First-principles data

compound; space group; system; functional; remark; result; lab value
trigonal Pd₂MgCaSi₂; P3̄m1, trigonal; -; PET-OMAD-S (machine-learned potential); -; "second-order elastic constant C44 34.85 GPa; VRH Poisson's ratio 0.271; polycrystalline longitudinal elastic wave velocity v_l 5.347 km s⁻¹; transverse acoustic velocity v_T in polycrystalline form 2.995 km s⁻¹; Debye characteristic temperature from elastic data 380.3 K"; -
monoclinic Zr₃SnS₈; C2/m, monoclinic; -; HSE06+D3(BJ); -; enthalpy of formation -1.52 eV per atom; -
rock-salt strontia; Fm3̄m, cubic; -; r2SCAN meta-GGA; doubtful: it includes the strain energy of another functional's geometry; enthalpy of formation -3.01 eV per atom; formation enthalpy = -592 kJ/mol (NaCl type, 298 K)
Ba3Lu4O9; R3; -; HSE06 hybrid DFT; -; calculated VBM–CBM gap 5.00 eV; band gap = 5.64 eV (powder, diffuse reflectance)
AgCuHgGeS4; I-4; -; PET-OMat-S (machine-learned potential); -; enthalpy of formation -0.26 eV per atom; -
rhombohedral Mn₂Ge₂STe₃; R3m, rhombohedral; -; r2SCAN meta-GGA; not the ground state; "ρ_calc 5.748 g/cm³; ⟨d_NN⟩ 2.804 Å; a 4.086 Å; length of lattice vector c 40.15 Å; mean distance between the Mn site and its first-shell neighbors 2.804 Å"; -
Zn2PN3; Cmc21; -1% uniaxial strain along [100]; GGA-PBEsol; -; "min. optical phonon freq. at Γ (imag. as negative) 127.5 cm⁻¹; mean clamped-ion dielectric constant 5.461; zero-frequency electronic refractive index (directional average) 2.337"; -
trigonal SnTaNbSe₆; P3m1, trigonal; -; rVV10; -; enthalpy of formation -0.55 eV per atom; -
rhombohedral Pt₂NiTe₆; R3̄, rhombohedral; -; DFT-LDA; -; enthalpy of formation -0.32 eV per atom; -
TaNi5; Cmmm; -; HISS; -; volume per atom 11.3 Å^3/atom; -
Si3C2Ge; Imm2; -; HSE06 hybrid DFT; -; enthalpy of formation 0.13 eV per atom; -
rhombohedral BaB₂HfO₆; R3̄c, rhombohedral; -; GGA-PBEsol; -; Debye characteristic temperature from elastic data 359.2 K; -